r2SCAN meta-GGA gives Mg3CdBeSeTe4 (Cm) a mean electron mass of 0.23 electron masses.

DFT (PBEsol) predicts that MgHgBeS3 (P3m1) has an elastic Debye temperature of 243.9 K.

PET-MAD-S 1.6 (machine-learned potential) gives CaAg2S2 (P-3m1) (at 20 GPa) a volume of 17.0 Å³ per atom.

vdW-DF2 gives Sc2In4Te3S5 (Pm) a density of states within about 0.4 eV of the Fermi level of 0.326 states/eV per atom.

r2SCAN meta-GGA gives TaMo3Ir2Co2 (Fmm2) a volume of 14.1 Å³ per atom.

DFT (PBEsol) gives Ru2MoCrN4 (P-6m2) an energy of formation of -0.08 eV per atom.

BEEF-vdW predicts that Sm3InO (Pm-3m) has a density of states within about 0.2 eV of the Fermi level of 4.191 states/eV per atom, a spin polarisation near the Fermi level of 77.56 % and a largest spin moment on one atom of 5.577 μB.

DFT (PBEsol) gives La2Co4MgZn (Amm2) (on the lattice of Sc2Co4MgZn) a mean distance to the nearest neighbour of 2.468 Å and a mean distance from the La site to its 14 nearest neighbours of 2.776 Å.

DFT (PBEsol) predicts that Ni6Al5Sn (Cmmm) (remark: without LO-TO splitting) has a top optical phonon of 350 cm⁻¹.

As measured, unstrained Ba2SnO4 (I4/mmm) has a volume of 16.17 Å³/atom (diffraction). SCAN gives Ruddlesden-Popper Ba2SnO4 (+2% uniaxial strain along [110]) a volume of 16.6 Å³ per atom.

mBEEF gives delafossite ScAgO2 (R-3m) a volume of 14.1 Å³ per atom.

r2SCAN meta-GGA gives CaZnSi (P63/mmc) (-1.5% biaxial strain in the (0001) plane) a density of states within about 0.2 eV of the Fermi level of 0.242 states/eV per atom, an energy relative to the unstrained cell of 5.541 meV/atom and a mean in-plane stress, positive in tension of -2.659 GPa.

GW (G0W0@PBE) gives RbReO4 (I41/a) a calculated band gap of 7.22 eV.

MACE-MPA-0 (machine-learned potential) predicts that Hf4Ru3Zn (P4/mmm) (at 6 GPa) has a volume of 16.8 Å³ per atom.

PET-OMat-S (machine-learned potential) gives Mn2Fe3Co2Ni3 (P4/mmm) a volume of 11.0 Å³ per atom.

Experiment gives UCu2Si2 (I4/mmm) a net moment of 0.35 μB/atom (at 2 K, by magnetisation measurements, on a single crystal). HSE06 hybrid DFT gives UCu2Si2 (I4/mmm) a net moment of 0.00 μB per atom.

DFT (PBEsol) predicts that HfRh4In2Si (P4/mmm) (-1% biaxial strain in the (001) plane) has a volume of 15.3 Å³ per atom.

PET-OMAD-S (machine-learned potential) predicts that Ba2SbTaO6 (R-3) (at 6 GPa) has a lowest optical phonon at the zone centre (negative if imaginary) of -37.83 cm⁻¹.

MACE-MPA-0 (machine-learned potential) predicts that SrAuSe2 (C2/m) (remark: doubtful: the cells may differ in a second way, such as a distortion that only some of them made, so their differences needn't come from the stated change; without LO-TO splitting) has a top optical phonon of 186 cm⁻¹.

DFT (PBEsol) gives SnSiO3 (R3m) a volume of 10.0 Å³ per atom.

DFT-LDA gives La2PdCuO6 (R-3) (+1% biaxial strain in the (0001) plane) a density of states within about 0.2 eV of the Fermi level of 0.535 states/eV per atom.

HSE06 hybrid DFT predicts that Y2Mo2O7 pyrochlore (at 5 GPa) has a net moment of 0.36 μB per atom.

rVV10 gives C18H4Cl4As4S4 (P-1) (-3% uniaxial strain along [001]) a volume of 15.8 Å³ per atom.

DD-r2SCANH predicts that C18H14O2Se2 (P-1) (+0.75% biaxial strain in the (010) plane) (remark: doubtful: the k-mesh, or the interpolation on it, may be too coarse) has a calculated band gap of 1.30 eV.